Task: estimate the rev-vdW-DF2 result for ZrAg (R-3m) (remark: doubtful: it includes the strain energy of another functional's geometry).
Answer: E_form 0.07 eV atom⁻¹

Measurements on Ti (P63/mmc) find a volume of 17.64 Å³/atom (diffraction).
Task: estimate the EAM (force field) result for α-Ti (P63/mmc).
Answer: volume 17.9 Å3/atom

Q: What does rigid-ion Morse (force field) give for BaSr2MgSi2O8 (P-3m1) (remark: without LO-TO splitting)?
A: The highest Γ-point phonon frequency is 935 cm⁻¹.

In experiments on BaFCl (P4/nmm), the volume is 23.56 Å³/atom (diffraction).
Q: What does r²SCAN give for zhangpeishanite (BaFCl)?
A: The volume is 23.3 Å3/atom.

Task: estimate the PET-OMat-S+D3(BJ) (machine-learned potential) result for trigonal Be3 Hg1 S3 Se1 (P3m1).
Answer: G_Hill 42.53 GPa, Young's modulus E in the Hill approximation 108.1 GPa, stiffness matrix element C11 126.0 GPa, stiffness matrix element C12 47.53 GPa, stiffness matrix element C13 44.02 GPa and stiffness matrix element C33 194.3 GPa

Q: What does GGA-PBE give for Au4C3 (R-3m) (at 5 GPa)?
A: The theoretical band gap is 0.00 eV.

In the lab, Si3N4 (amorphous) shows a band gap of 5.0 eV (298 K).
Q: What does PBE0@PBE give for β-Si3N4 (started as P63/m)?
A: The theoretical band gap is 6.49 eV.

Q: What does HSE06@PBE give for monoclinic In2 S3 Sb2 Te3 (Cm)?
A: The theoretical direct gap Eg,dir is 1.088 eV.

Q: What does GGA-PBEsol give for monoclinic Ge7 Si4 Sn3 (Cm)?
A: The a-axis length is 17.79 Å, the lattice parameter b is 4.089 Å, the unit cell dimension c is 10.03 Å, the density is 4.794 g/cm³, the mean NN distance is 2.447 Å and the angle between the a and c axes of the conventional cell is 111.9 degrees.

Task: estimate the GFN1-xTB (tight binding) result for tetragonal As2 Ga5 In1 N8 (P-42m).
Answer: frequency of the lowest Γ-point optical mode (negative values denote imaginary frequencies) -345.7 cm⁻¹

Task: estimate the GGA-PBEsol result for hexagonal Bi1 P1 (P63mc).
Answer: total energy with respect to the R3m structure 179.3 meV per atom

Q: What does PET-OMat-S (machine-learned potential) give for tetragonal C2 Li1 Sc1 (P4/nmm)?
A: The frequency of the lowest Γ-point optical mode (negative values denote imaginary frequencies) is 176.9 cm⁻¹.

Experiment gives GaSe (R3m) a band gap of 2.0 eV.
Q: What does PBE+D4 give for gamma-GaSe (R3m)?
A: The theoretical direct gap Eg,dir is 0.769 eV.

Task: estimate the GGA-PBEsol result for cubic Ag1 Cu1 Ni2 (F-43m) (on the lattice of Ni2CuSn).
Answer: net spin moment 0.12 μB/atom

Q: What does MACE-MPA-0+D3(BJ) (machine-learned potential) give for HgTiO2Cl2 (Pmm2)?
A: The E_form is -1.73 eV atom⁻¹.

Task: estimate the optB88-vdW result for cubic Pd1 Se2 (Pa-3).
Answer: density of electronic states g(E) within roughly 0.4 eV on either side of the Fermi level 0.567 states/eV per atom

Task: estimate the r²SCAN result for orthorhombic Si2 Sn1 (Imm2).
Answer: E_form 0.13 eV atom⁻¹

Experiment gives AlSb (zincblende, F-43m) a smallest direct gap of 2.3 eV (295 K, critical point E0, electroreflectance).
Q: What does r2SCAN+D3(BJ) give for wurtzite AlSb (P63mc)?
A: The theoretical direct gap Eg,dir is 1.418 eV.

Task: estimate the MACE-MPA-0 (machine-learned potential) result for tetragonal Co1 Ir1 Ni1 Si6 (I4mm) (at 6 GPa).
Answer: volume 13.5 Å3/atom

Q: What does MS2 give for RuNi3Si4 (Pm)?
A: The density of electronic states g(E) within roughly 0.2 eV on either side of the Fermi level is 0.206 states/eV per atom.

When unstrained AlN (P63mc) is measured, the volume is 10.43 Å³/atom (diffraction).
Task: estimate the PET-OMAD-S+D3(BJ) (machine-learned potential) result for 3C-AlN (-1.6% biaxial strain in the (001) plane).
Answer: volume 10.2 Å3/atom

Task: estimate the GGA-PBEsol result for a 2D sheet of Pd2 Se1 Te1 (remark: doubtful).
Answer: E_form -0.14 eV atom⁻¹

Q: What does GGA-PBE give for orthorhombic Al2 As1 Ga2 P3 (Fmm2) (+2% uniaxial strain along [010], other dimensions held)?
A: The harmonic average of the effective mass of holes over crystal directions is 0.234 m₀, the strain-induced change in total energy is 3.789 meV per atom and the uniaxial tensile stress (negative in compression) is 2.769 GPa.

Q: What does PBEsol+U give for cubic La1 Th1 (Pm-3m) (on the lattice of ThDy)?
A: The theoretical band gap is 0.00 eV.